DFT results

When LiAlSi (F-43m) is measured, the volume is 17.38 Å³/atom (diffraction). DFT (r2SCAN) predicts that LiAlSi in F-43m has a V/N of 17.2 Å³/atom.
r2SCAN+rVV10 gives Hg3 O12 Pb1 Ti4 in #148 a V/N of 11.6 Å³/atom.